formula	space group	functional	remark	maximum zone-center phonon frequency (no LO-TO splitting) [cm^-1]	expt.
MnTe	P63/mmc, hexagonal	SevenNet-0 (machine-learned potential)	doubtful: it relaxed to a cell whose proportions differ from the given one's by over 8%; without LO-TO splitting	159	MnTe (F-43m): highest zone-centre phonon = 190 cm⁻¹ (film, 17 K, Raman scattering)
Al2NP	P3m1, trigonal	PET-OMat-S (machine-learned potential)	without LO-TO splitting	626	-
MoPtS4	P-6m2, hexagonal	GFN1-xTB (tight binding)	doubtful: it relaxed to a cell whose proportions differ from the given one's by over 8%; without LO-TO splitting	354	-
Ni2HgSn	P-3m1	PET-OMat-S (machine-learned potential)	without LO-TO splitting	242	-